Calculated properties

| compound | space group | system | functional | remark | result | experimental value |
|---|---|---|---|---|---|---|
| L12 Ni3Pt | Pm-3m | - | optB86b-vdW | - | bulk elastic modulus 219 GPa | - |
| SnTiSi2O8 | Cmmm | - | GGA-PBE | - | bulk elastic modulus 229 GPa | - |
| C1 Ge3 Si3 Sn1 | Pm | under biaxial strain of +2% in the (001) plane | GFN1-xTB (tight binding) | - | near-Fermi-level density of states (DOS, window half-width ≈ 0.2 eV) 0.212 states/eV per atom; strain energy E_s 4.455 meV per atom; avg. in-plane stress (+ = tension) 1.958 GPa | - |
| Pt1 Se4 Sn1 | P3m1 | - | PBE+rVV10L | - | E_form -0.36 eV/atom | - |
| Be3 Cd1 Se1 Te3 | Pmm2 | - | GGA-PBEsol | - | calculated band-gap energy 2.00 eV | - |
| Sb4S3Se3 | P2/m | on the lattice of In4S3Se3 | LDA | doubtful: the gap is so narrow that the bands may be crossed or inverted | calculated smallest direct gap 0.409 eV | Sb4S3Se3 (alloy, Pnma): band gap 1.33 eV (nanostructure, optical absorption) |
| Au1 Cu1 Ge2 | P-3m1 | under biaxial strain of +1% in the (10-10) plane | vdW-DF-cx | - | near-Fermi-level density of states (DOS, window half-width ≈ 0.2 eV) 0.357 states/eV per atom; ⟨v_F⟩ 9.957 10⁵ m/s | - |
| Hf3 O8 Sn1 | C222 | - | r²SCAN | - | crystal density 7.834 g/cm3; mean nearest-neighbor separation 2.049 Å; unit-cell edge length a 5.617 Å; b 10.51 Å; lattice parameter c 5.615 Å; avg. NN distance at the Sn site (6 neighbors) 2.069 Å | - |
| O12 Si3 Sn2 Ti1 | P2 | +2% biaxial strain parallel to (100), zero out-of-plane strain | GGA-PBEsol | doubtful | reciprocal of the direction-averaged inverse hole effective mass 6.034 m0 | - |
| Hf1 O8 Ti2 Zr1 | Imm2 | - | LAK | - | reciprocal of the direction-averaged inverse hole effective mass 2.181 m0 | - |
| Co3 Ge1 Hf3 Si2 | P-6 | - | GGA-PBEsol | - | magnetic moment per atom 0.00 μ_B/atom | - |
| TiSi4C5 | R3m | +1.2% biaxial strain in the (11-20) plane | GGA-PBE | - | lattice parameter c 39.41 Å; crystal density 3.256 g/cm3; mean nearest-neighbor separation 1.921 Å; shortest Ti–neighbor distance in the first coordination shell 2.000 Å; longest Ti bond length in the first coordination shell 2.104 Å; strain along the (11-20) plane normal -0.461 % | - |